Simulation summary

Crystal	Symmetry	Theory	Remark	Volume [Å³/atom]	observed
lanthanum aluminate (LaAlO3)	Imma	HISS	-	10.7	LaAlO3 (Pm-3m): volume 11.08 Å³/atom (diffraction)
Ru4Al	I4/m	PET-OMat-S (machine-learned potential)	-	13.9	-
SrAg2Te2	C2/c	DFT-PBEsol	-	30.0	-
Pt3Ag2	R-3m	DFT-PBEsol	-	15.5	-
ScBi2S4Cl	C2/m	DFT-r2SCAN	-	24.0	-
Pd2Al	I4/mmm	DFT-PBEsol	-	14.1	-
Ba3La6Co2Cu	P-31m	DFT-HSE06	-	39.1	-
CsCuF3	I4/mcm	DFT-PBEsol	-	16.3	-
Ag5Sn	C2/m	PET-OMat-S (machine-learned potential)	-	18.8	-
La2Ni2Ga	C2/c	DFT-PBEsol	-	19.7	-
Ba3Pb5Si4O16	Pm	DFT-PBEsol	-	15.8	-
WNiSi	Pnma	DFT-PBEsol	-	12.5	-
NbGaF6	P-1	DFT-PBEsol	-	19.3	-
Ag6Cu3Al5Sn	Fmm2	r2SCAN+D3(BJ)	-	15.9	-
TiSiNbGe3	C2	DFT-PBEsol	-	15.3	-
La3Rh2In2Ga	Amm2	DFT-r2SCAN	-	25.1	-
SrNi2Ga2	Fddd	r2SCAN+rVV10	-	18.4	-
NiO2	P63mc	optPBE-vdW	-	10.3	-
In3Ga3AsP5	Pm	DFT-HSE06	-	24.6	-
In2Al4P3As3	Cm	DFT-r2SCAN	-	23.3	-
CsK5S6	Amm2	DFT-r2SCAN	-	32.1	-
KTlSe3	Cmc21	PET-MAD-S 1.6+D3(BJ) (machine-learned potential)	-	29.1	-
Rh2PtAl4	C2/m	SevenNet-l3i5 (machine-learned potential)	-	15.1	-
HfV2Ta6C6	Immm	DFT-PBEsol	-	12.4	-
CsK2Li3Se3O12	Imm2	DFT-r2SCAN	doubtful: the cell's symmetry or starting geometry may have kept it from a lower structure	18.7	-
K2ScInO4	P2/m	DFT-HSE06	-	14.2	-
LiAgAl2Se4	I-4	DFT-r2SCAN	-	24.0	-
Hf3N	P6322	DFT-PBEsol	-	17.0	-
SrCaS4	P4/nbm	DFT-r2SCAN	-	22.5	-
ordered MoS0.5Te0.5Se	Pm	r2SCAN+rVV10	-	21.6	-
ordered K0.5Na0.5CaBr3	R3	DFT (LDA)	-	30.6	-
CsSn2Br5	I4/mcm	DFT-HSE06	-	36.9	volume 34.36 Å³/atom (diffraction)